Formula, Symmetry, System, lab value, Method, Remark, Result
Ba2NiWO6, Fm-3m, (111) surface, -, r2SCAN meta-GGA, -, surface energy σ 1.0 J/m^2
BeNi4Co, P4/mmm, -, -, OFR2, -, E_f -0.1 eV per atom
In3CdZr5, P6_3/mcm, -, -, r2SCAN meta-GGA, -, theoretical density 7.59 g/cm^3; decomposition energy (negative if stable) 5 meV/atom; cohesion energy 4.43 eV per atom; Fermi-level density of states 0.73 per eV per atom
Ce3S4, I-43d, -, -, r2SCAN meta-GGA, -, maximum on-site magnetic moment 1.16 μB; net magnetization 0.28 T; magnitude of the spin polarization at the Fermi level 95 %; energy of the lowest non-ferromagnetic order relative to the ferromagnetic state 24 meV per magnetic atom
Zr3Y2Si4, P4_12_12, (302) face, -, r2SCAN meta-GGA, -, surface energy σ 1.8 J/m^2
MgHfO3, R3c, "temperature: 300, mass of: Mg, mass: 97.0", -, "Boltzmann equation in r²SCAN, with Mg's mass set to 97", -, "wave-like tunneling fraction of the lattice thermal conductivity at 300 K from the Boltzmann transport equation in r2SCAN with the mass of one element altered 2.89 %; four-phonon scattering fraction for heat-carrying modes at 300 K from the Boltzmann transport equation with r2SCAN and an altered atomic mass for one element 4.7 %; mean free path above which phonons carry half of the heat at 300 K (Boltzmann transport equation, r²SCAN, altered mass for one element) 117.5 nm; a-axis lattice thermal conductivity κ_lat at 300 K with mass substitution on one element (r2SCAN, phonon BTE) 10.13 W/(m K); r2SCAN lattice thermal conductivity κ_lat in the b direction at 300 K from the Boltzmann transport equation with one element's mass altered 10.13 W/(m K); κ_L along c at 300 K (r2SCAN BTE, mass of one atomic species changed) 11.41 W/(m K)"
AgGa2AsSe2, I-4m2, -, -, r²SCAN+rVV10, -, theoretical density 5.57 g/cm^3; decomposition energy (negative if stable) 24 meV/atom; cohesion energy 3.42 eV per atom
1T-germanium ditelluride, P-3m1, (11-21) face, -, r²SCAN+rVV10, perhaps lowered by a distortion, surface energy σ 0.2 J/m^2
K2Er2B2SeO10, P21/c, (001) surface, -, r2SCAN meta-GGA, -, surface energy σ 0.9 J/m^2
Ga6Fe6Ca, Immm, -, -, r2SCAN meta-GGA, the magnetic order is undecided, magnetic moment 0.0 Bohr magnetons per atom
marcasite-type nickel diarsenide, -, -, volume 16.29 Å³/atom (diffraction), r2SCAN meta-GGA, -, volume 16 Å^3/atom
CuMgLa, P-62m, -, -, r2SCAN meta-GGA, -, ρ_ph(300 K) along the best-conducting direction (r2SCAN) 65.54 μΩ-cm; resistivity anisotropy ρ_max/ρ_min (r2SCAN) 1.59; Ziman resistivity ρ_e-ph at T = 77 K (r²SCAN) 18.59 μΩ-cm; phonon-limited (1/ρ)(dρ/dT) at T = 300 K from r2SCAN 0.344 % per K; Drude momentum relaxation time at T = 300 K calculated with r²SCAN 5.3 fs; r2SCAN plasma frequency 3.25 eV
WBiSbO6, C2, -, -, Boltzmann equation in r²SCAN, -, "ratio of coherence conductivity κ_c to total lattice thermal conductivity κ_L at 300 K (BTE with the r2SCAN functional) 17.64 %; lattice thermal conductivity anisotropy ratio κ_max/κ_min at 300 K (BTE, r2SCAN) 2.21; κ_lat along the lowest-conductivity axis (T = 300 K, BTE, r²SCAN) 1.66 W/(m K); mean fractional phonon linewidth at T = 300 K from r²SCAN Boltzmann transport calculations 2.84 %; average κ_L (r2SCAN, 300 K) 2.78 W/(m K)"
yttrium scandate (YScO3), P6_3cm, "gap: HSE06, wavelength: 589, thickness: 500", -, r2SCAN meta-GGA, -, computed E_P at the smallest direct gap 0.02 eV
MoCaF6, R-3, -, -, r²SCAN+U, -, theoretical density 3.18 g/cm^3; decomposition energy (negative if stable) -29 meV/atom
InAsSe, Pnma, -, -, ensemble Monte Carlo (on r²SCAN's valleys corrected by HSE06), -, electron v_d (100 kV/cm) 0.71 10⁷ cm/s
PdHf4C3, R-3m, -, -, r2SCAN meta-GGA, -, theoretical density 12.60 g/cm^3; decomposition energy (negative if stable) 57 meV/atom; cohesion energy 7.54 eV per atom; Fermi-level density of states 0.37 per eV per atom
CuCo4Ti3, R-3m, -, -, revTPSS, -, E_f -0.3 eV per atom
CaRu2IrB2, Cmmm, -, -, r2SCAN meta-GGA, -, computed band-gap energy 0.0 eV
lanthanum gallium garnet (La3Ga5O12), Ia-3d, -, -, r²SCANh, -, ε_s 13
CuBaTe2, P4/nmm, -, -, r2SCAN meta-GGA, -, volume 31 Å^3/atom
Sc2HfN3, Immm, "wavelength: 633, thickness: 10", -, DFT (PBEsol), -, lowest plasma energy E_p over electric-field directions 5.70 eV; ratio of the second-largest to the largest principal plasma energy 0.98; spectral width of the transparent region above the lowest plasmon frequency 0.46 eV; reflectivity at 633 nm 21 %; −ε_1/ε_2 at 633 nm 0.07; L* colour parameter 39
TlPd5P, P4/mmm, -, -, r2SCAN meta-GGA, -, electron-phonon resistivity at 300 K 14 μΩ-cm
GaTa4Si, I422, (111) face, -, r2SCAN meta-GGA, -, workfunction 4.2 eV